Computed values

r2SCAN+rVV10 run on Lu₂MgOs (space group Fm3̄m) finished: formation energy = -0.22 eV per atom
r2SCAN+rVV10 run on BPSe4 (space group I-4) finished: shear modulus = 24 GPa, Young's modulus = 59 GPa
r2SCAN meta-GGA run on Fe3Pd2CuSb3 (space group Pm) finished: volume = 16.7 Å³ per atom
r2SCAN+rVV10 run on SrGaGeH (011̄2) (space group P3m1) (remark: may be polar) finished: surface energy = 1.04 J/m²
HSE06 hybrid DFT run on Lu₂NI₂F (space group P4̄m2) finished: computed least direct gap = 3.73 eV
r2SCAN meta-GGA run on Ra₂FeNbO₆ (space group R3̄m), neutral oxygen monovacancy (V_O), oxygen chemical potential at its upper limit finished: formation energy = 3.77 eV
a hybrid's calculation of manganese's light (HSE06 ΔSCF on r2SCAN+U's structure, scaled to measurement) run on Ca₂O(OH)₂ (space group P3̄m1) finished: energy of Mn²⁺'s emission = 1.75 eV
LDA run on interface between Pt and P-passivated 3-plane ZnS supported on Si(110) finished: electron barrier = 1.27 eV, log10 of the density of mid-gap states = 13.15 per eV and cm², work of separation = 0.716 J/m²